DFT results

crystal & symmetry & system & functional & volume [Å³ per atom] & experimental value \\
\hline
monoclinic ordered In$_{0.5}$Ga$_{0.25}$Al$_{0.25}$P & Pm, No. 6 & -2% [010] uniaxial strain & SCAN+rVV10 & 22.4 & - \\
Fe3Ge & Pm-3m & -0.8% biaxial strain in the (001) plane & DFT (PBEsol) & 11.4 & unstrained Fe3Ge (P63/mmc): volume = 12.21 Å³/atom (diffraction) \\